First-principles data

Task: estimate the optB88-vdW result for hafnium trisulphide (HfS3) (space group Cmcm) (+2% biaxial strain in the (010) plane, other dimensions held).
Answer: calculated minimum vertical band gap 1.042 eV
Experimentally, HfS3 (monoclinic ZrSe3-type, P21/m) has a smallest direct gap of 2.3 eV (nanostructure, UV-vis-NIR absorption).